First-principles data

We ran r2SCAN meta-GGA on Co4GeSi3 [R3] (+0.5% biaxial strain in the (0001) plane) and found that its volume is 11 Å³/atom. We ran WC on TaCrN2 [#123] (ferromagnetic (100) planes stacked antiferromagnetically) and found that its theoretical band gap is 0.0 eV. In experiments on TiCu (P4/mmm), the volume is 14.08 Å³/atom (diffraction). We ran MACE-MPA-0 (machine-learned potential) on B2 TiCu [Pm-3m] and found that its volume is 15 Å³/atom. When PtCr2FeO6 [#65] is calculated with PBE+U, the net magnetic moment is 1.0 μB/atom. We ran DFT (PBEsol) on a 2D sheet of FeMnBr4 (uniaxially strained in-plane by +4%, normal to a shortest lattice vector) and found that its transverse strain in the plane is -0.918 %. When NbTaRb2O6 [#25] is calculated with r2SCAN meta-GGA (remark: doubtful), the hole mass (harmonic mean over directions) is 1.613 m_e. We ran DFT-LDA on VInPb2O6 [#25] (+1% biaxial strain parallel to (001)) and found that its energy relative to the unstrained cell is 1.442 meV/atom and its mean in-plane stress, positive in tension is 1.632 GPa. We ran optB88-vdW on ReSSe [#160] and found that its volume is 19 Å³/atom. In experiments on WS2 (P63/mmc), the highest zone-centre phonon is 438 cm⁻¹ (at 300 K, by infrared reflectance, on a pressed pellet). When WS2 [P63/mmc] (+2.4% biaxial strain in the (0001) plane) is calculated with PBE+D3(BJ) (remark: without LO-TO splitting), the highest zone-center phonon frequency is 428 cm-1. As measured, NbLiO3 (R3c) has a smallest direct gap of 3.9 eV (single crystal, 298 K, direct transition). We ran DFT-LDA on rhombohedral NbLiO3 [#161] and found that its theoretical smallest direct gap is 3.354 eV. When MoNbCSi [#160] (-3.6% biaxial strain parallel to (11-20)) is calculated with r2SCAN meta-GGA, the lattice constant a is 3.086 Å, the lattice constant c is 18.58 Å, the density is 7.159 g/cm³, the mean distance to the nearest neighbour is 2.208 Å, the shortest distance from C to its first shell of neighbours is 2.069 Å and the longest distance from C to its first shell of neighbours is 2.185 Å. We ran PET-OMat-S (machine-learned potential) on CaCN2 [R-3m] (-1.2% uniaxial strain along [11-20]) and found that its energy relative to the unstrained cell is 0.519 meV/atom and its uniaxial stress, positive in tension is -0.936 GPa. When ZrHf5N6 [#187] (under 8 GPa) is calculated with DFT (PBEsol), the density of states within about 0.4 eV of the Fermi level is 0.238 states/eV per atom. Experimentally, InAgO2 (R-3m) has a band gap of 1.9 eV (α, delafossite). When 3R-InAgO2 is calculated with PBE0@PBE, the theoretical band gap is 2.3 eV. We ran DFT-LDA on rock-salt AlSb [Fm-3m] (remark: doubtful: it includes the strain energy of another functional's geometry) and found that its energy relative to the zinc blende structure is 205.1 meV/atom. We ran DFT (PBEsol) on InHgScC2 [#115] and found that its volume is 18 Å³/atom. We ran vdW-DF2 on BC2N [P2221] and found that its volume is 6 Å³/atom. We ran PET-MAD-S 1.6 (machine-learned potential) on CuSn2SbF8 [P4mm] (remark: doubtful: it includes the strain energy of another functional's geometry) and found that its formation energy is -2.1 eV/atom. We ran GFN1-xTB (tight binding) on SnSi7 [Pm] (-1.5% biaxial strain in the (001) plane, other dimensions held) and found that its theoretical smallest direct gap is 0.308 eV. Measurements on Al (Fm-3m) find a volume of 16.41 Å³/atom (diffraction). When hcp Al is calculated with r2SCAN meta-GGA, the volume is 16 Å³/atom. Experiment gives MnRh (Pm-3m) a volume of 14.20 Å³/atom (diffraction). We ran DFT (PBEsol) on MnRh [Pm-3m] and found that its volume is 13 Å³/atom. When VMoS4 [#187] (+1.5% biaxial (0001) strain at constant perpendicular cell length) is calculated with LDA (VWN), the density of states within about 0.2 eV of the Fermi level is 0.534 states/eV per atom and the largest spin moment on one atom is 0.002 μB. When CuGaO2 (Pna21) is measured, the optical gap is 1.47 eV (at an unstated temperature, by diffuse reflectance, on a powder). We ran DFT-LDA on 2H-CuGaO2 [P63/mmc] and found that its theoretical smallest direct gap is 1.885 eV. When ordered Cd0.5Zn0.5O [#160] (under 4 GPa) is calculated with DFT (PBEsol), the change in volume is -3.174 %. As measured, GdN (Fm-3m) has an ordered moment of 7 μB (film, 79.4 nm, for Gd, SQUID saturation magnetisation). We ran r²SCAN+D3(BJ) on GdN [Fm-3m] (-0.5% biaxial strain in the (110) plane) and found that its largest spin moment on one atom is 6.790 μB. We ran PBE+rVV10L on CoMn [#123] and found that its density of states within about 0.4 eV of the Fermi level is 1.286 states/eV per atom and its largest spin moment on one atom is 1.784 μB. When Ti3Si5C8 [P-4] is calculated with r2SCAN meta-GGA, the hole mass (harmonic mean over directions) is 1.577 m_e. We ran GLLB-SC on a 2D sheet of ordered W0.5Mo0.5S2 (strained +2.25% along both in-plane axes) and found that its theoretical band gap is 2.0 eV. When NbTaLi2O6 [#148] is calculated with DFT (PBE) (remark: without LO-TO splitting), the highest zone-center phonon frequency is 873 cm-1. When YLiS2 [#166] is calculated with DFT (PBEsol), the shear modulus (Hill average) is 32.85 GPa, the Young's modulus (Hill average) is 81.56 GPa, the elastic constant C11 is 120.1 GPa, the elastic constant C12 is 33.01 GPa and the elastic constant C13 is 25.38 GPa. When AsSbSe2Te [R3m] is calculated with MS2 (remark: doubtful: it includes the strain energy of another functional's geometry), the formation energy is -0.1 eV/atom. We ran r2SCAN meta-GGA on Ti2CSe2 [#139] and found that its theoretical band gap is 0.0 eV.